RbLiCu2Cl4 (I222, #23) was studied in r2SCAN meta-GGA, where its electronic contribution to the dielectric constant from r2SCAN equals 3.03. KSbBr4 (Pnna, #52) was studied in r2SCAN meta-GGA, where its electronic contribution to the dielectric constant from r2SCAN equals 3.89. Within r2SCAN meta-GGA, K2TiWO6 (R3m) is found to have an electronic contribution to the dielectric constant from r2SCAN of 5.11. Within r2SCAN meta-GGA, Sn3Te2Br2 (R-3m) is found to have an electronic contribution to the dielectric constant from r2SCAN of 14.31. Within r2SCAN meta-GGA, LiClF2 (I-42d, #122) is found to have an electronic contribution to the dielectric constant from r2SCAN of 2.37. Ba2Mg(BO3)2 (R-3m, #166) was studied in r2SCAN meta-GGA, where its electronic contribution to the dielectric constant from r2SCAN equals 3.27. RbAu(IO3)4 (C2, #5) was studied in r2SCAN meta-GGA, where its electronic contribution to the dielectric constant from r2SCAN equals 3.93. RaBiO2Br (I41/amd) was studied in r2SCAN meta-GGA, where its electronic contribution to the dielectric constant from r2SCAN equals 4.08. Ba2NF (R-3m, #166) was studied in r2SCAN meta-GGA, where its electronic contribution to the dielectric constant from r2SCAN equals 4.88. Within r2SCAN meta-GGA, AgSCN (R3m, #160) is found to have an electronic contribution to the dielectric constant from r2SCAN of 3.36. KNaNb2O6 (R3, #146) was studied in r2SCAN meta-GGA, where its electronic contribution to the dielectric constant from r2SCAN equals 4.83. In the lab, KNaNb2O6 (alloy, Amm2) shows an electronic permittivity of 4.8 (99% dense, 295 K, oscillator fit to infrared reflectivity and THz spectra). LaLuF6 (P-6, #174) was studied in r2SCAN meta-GGA, where its electronic contribution to the dielectric constant from r2SCAN equals 2.43. Within r2SCAN meta-GGA, BaTeO3 (P2_1/m, #11) is found to have an electronic contribution to the dielectric constant from r2SCAN of 3.64. triclinic NbS3 was studied in r2SCAN meta-GGA, where its electronic contribution to the dielectric constant from r2SCAN equals 9.47. Ba2LuBiO6 (Fm-3m) was studied in r2SCAN meta-GGA, where its electronic contribution to the dielectric constant from r2SCAN equals 4.47. AgAuAl2Te4 (I-4, #82) was studied in r2SCAN meta-GGA, where its electronic contribution to the dielectric constant from r2SCAN equals 8.87. Within r2SCAN meta-GGA, SnSe2 (P4_2/nmc, #137) is found to have an electronic contribution to the dielectric constant from r2SCAN of 8.11. As measured, SnSe2 (P-3m1) has an electronic permittivity of 10.7 (in the basal plane). Within r2SCAN meta-GGA, BaAg2Te2 (Pnma, #62) is found to have an electronic contribution to the dielectric constant from r2SCAN of 9.12. Sc2WO6 (P-31m, #162) was studied in r2SCAN meta-GGA, where its electronic contribution to the dielectric constant from r2SCAN equals 5.67. Cu2GaRhO4 (R-3m, #166) was studied in r2SCAN meta-GGA, where its electronic contribution to the dielectric constant from r2SCAN equals 7.31. Within r2SCAN meta-GGA, K4S3Cl2 (Pmn2_1, #31) is found to have an electronic contribution to the dielectric constant from r2SCAN of 3.08. BaZnF4 (I4_1/a, #88) was studied in r2SCAN meta-GGA, where its electronic contribution to the dielectric constant from r2SCAN equals 2.25. Pb(OH)2 (C2/c, #15) was studied in r2SCAN meta-GGA, where its electronic contribution to the dielectric constant from r2SCAN equals 4.05. epsilon-GaSe was studied in r2SCAN meta-GGA, where its electronic contribution to the dielectric constant from r2SCAN equals 6.86. In the lab, GaSe (P-6m2) shows an electronic permittivity of 6.73 (ε, in the basal plane, infrared reflectivity).